Measurements on RbO2 (I4/mmm) find a volume of 21.23 Å³/atom (diffraction). At the DFT-PBE level, tetragonal rubidium superoxide shows a mean atomic volume of 20.7 A^3/atom. At the r2SCAN+rVV10 level, RhTeI in #160 shows a mean atomic volume of 27.8 A^3/atom. According to DFT-r2SCAN, ZrMn2Pt3Sb3 in #44 has a mean atomic volume of 20.8 A^3/atom. At the DFT-PBE level, hexagonal barium zirconium selenide shows a mean atomic volume of 28.9 A^3/atom. At the DFT-r2SCAN level, GaAl3Te6 in #1 shows a mean atomic volume of 32.5 A^3/atom. Measurements on NO2 (P21/c) find a volume of 13.54 Å³/atom (228 K, diffraction). At the r2SCAN+rVV10 level, NO2 in P1 (no spin) shows a mean atomic volume of 12.7 A^3/atom. At the DFT-r2SCAN level, Ta2Rh6B in #225 shows a mean atomic volume of 13.7 A^3/atom. According to r2SCAN+rVV10, Cs2AgAu in #225 has a mean atomic volume of 38.7 A^3/atom.